Au1 Cl1 Rb2 (space group R-3m, no. 166) by SG4 → cell volume per atom 39.0 Å³/atom
Hg2 Pb3 S6 Zn1 (space group P3m1, no. 156) by HSE06 hybrid DFT → cell volume per atom 29.2 Å³/atom
Au2 Ca2 P1 Sb1 (space group P3m1, no. 156), at 4 GPa by SevenNet-l3i5 (machine-learned potential) → cell volume per atom 21.9 Å³/atom
Ti2MoGa (space group P4/mmm) by r2SCAN meta-GGA → D_calc 6.881 g cm⁻³, mean nearest-neighbor separation 2.726 angstrom, lattice constant a 3.251 angstrom, unit cell dimension c 5.967 angstrom, average distance from the Ga site to its 14 nearest neighbors 2.939 angstrom
Ge2TeS2Se (space group Cm) by rVV10 → effective mass of electrons 0.47 m_e
B1 K1 O4 Ti1 (space group I-4, no. 82) by r2SCAN meta-GGA → D_calc 2.603 g cm⁻³, mean nearest-neighbor separation 1.710 angstrom, lattice constant a 5.255 angstrom, unit cell dimension c 7.473 angstrom, average distance from the K site to its 4 nearest neighbors 2.816 angstrom
Co2HfV (space group P4/mmm) by TPSS → magnetization M 0.79 Bohr magnetons per atom
Al1 Rh3 Sr2 (space group R-3m, no. 166), in the Ca2Rh3Al lattice by r2SCAN meta-GGA → mean nearest-neighbor separation 2.690 angstrom, average distance from the Sr site to its 16 nearest neighbors 3.163 angstrom
YTiPt (space group P4/nmm) by r2SCAN meta-GGA → enthalpy of formation -0.94 eV per atom
Pd1 V1 (space group Pmma, no. 51), +1.5% strain along [100], no Poisson relaxation by HSE06 hybrid DFT → softest optical mode frequency at q = 0 (negative if unstable) -222.4 cm^-1
Mn1 Na2 S4 Sn1 (space group I-4, no. 82), under biaxial strain of +1% in the (001) plane by PBE0 → maximum site-projected spin moment 4.468 Bohr magnetons
HfZrMo4 (space group F-43m) by mBEEF → cell volume per atom 17.7 Å³/atom
Al1 Ga2 P1 Sb2 (space group P3m1, no. 156), under biaxial strain of -2% in the (10-10) plane by vdW-DF3-opt2 → average DOS within approximately ±0.2 eV of the Fermi level 0.044 states/eV per atom
Al1 In1 Mg1 Se4 (space group I-4, no. 82), under biaxial strain of +1% in the (110) plane by DFT (PBEsol) → softest optical mode frequency at q = 0 (negative if unstable) 66.25 cm^-1, mean electronic dielectric constant ε_∞ 6.190, directionally averaged long-wavelength refractive index 2.488
Au1 Cu1 In2 Te4 (space group I-42m, no. 121) by DFT (PBEsol) → enthalpy of formation -0.19 eV per atom
Hg3 Se2 Te2 Zn1 (space group Amm2, no. 38) by r2SCAN meta-GGA → enthalpy of formation -0.31 eV per atom
PdAl2F6 (space group Fm-3m) by HSE06 hybrid DFT → calculated energy band gap 1.42 eV
Ba2AlNbO6 (space group Fm-3m) by DFT (PBEsol) → Voigt-Reuss-Hill Poisson ratio ν_VRH 0.250, isotropic aggregate V_P 6.923 km s⁻¹, S-wave velocity of the polycrystalline material 3.997 km s⁻¹, elastic-constant Debye temperature T_D 569.5 K
Ag1 Cu1 V10 (space group C2/m, no. 12) by PET-MAD-S 1.6 (machine-learned potential) (remark: doubtful: the cell and its end members may not have kept one structure) → E_mix (ref. V5Ag and V5Cu, both Cmmm) 11.06 meV per atom
Ag2 Cd1 O4 Pb1 (space group I-42m, no. 121) by TASK → average DOS within approximately ±0.2 eV of the Fermi level 0.240 states/eV per atom
Pt5 Rh1 (space group Cmmm, no. 65), under biaxial strain of +3% in the (010) plane by HSE06 hybrid DFT (remark: without LO-TO splitting) → top zone-centre optical mode 193 cm^-1
Fe3 Si1 (space group Fm-3m, no. 225), -1.2% [110] uniaxial strain by HSE06 hybrid DFT → cell volume per atom 12.2 Å³/atom [lab value: unstrained Fe3 Si1 (Fm-3m): volume 11.24 Å³/atom (diffraction)]
Sc6LiCd2Ga3 (space group Immm) by r2SCAN meta-GGA → average bond length from Li to its 8 closest atoms 2.940 angstrom
Hf2 In2 N1 (space group R-3m, no. 166) by DFT (PBEsol) (remark: without LO-TO splitting) → top zone-centre optical mode 538 cm^-1